{"compound": "NbCoNiAl", "space_group": "F4̄3m, no. 216", "system": "at a pressure of 6 GPa", "method": "optB86b-vdW", "cell volume per atom [Å³/atom]": 12.7}
{"compound": "Y₂AsO₂", "space_group": "I4/mmm, no. 139", "method": "TM", "cell volume per atom [Å³/atom]": 17.9}
{"compound": "LuPd₄In", "space_group": "F4̄3m, no. 216", "method": "DFT (r2SCAN)", "cell volume per atom [Å³/atom]": 17.6}
{"compound": "ScRh2CuB", "space_group": "P4/mmm", "method": "DFT (LDA)", "cell volume per atom [Å³/atom]": 12.9}
{"compound": "RhAl₅", "space_group": "P4/mmm, no. 123", "method": "DFT (LDA)", "cell volume per atom [Å³/atom]": 15.1}
{"compound": "Cu3Au-type MnNi₃", "system": "-2% strain applied along the [001] axis", "method": "PET-OMat-S (machine-learned potential)", "cell volume per atom [Å³/atom]": 11.2, "measured": "unstrained MnNi3 (Pm-3m): volume = 11.60 Å³/atom (diffraction)"}
{"compound": "Hf₃Si₂", "space_group": "P4/mbm, no. 127", "system": "biaxially strained by -1% in the (001) plane", "method": "hybrid DFT (HSE06)", "cell volume per atom [Å³/atom]": 17.8}
{"compound": "germanium (Ge)", "space_group": "P4₃2₁2, no. 96", "method": "PET-OMat-S (machine-learned potential)", "cell volume per atom [Å³/atom]": 21.7, "measured": "volume = 20.45 Å³/atom (diffraction)"}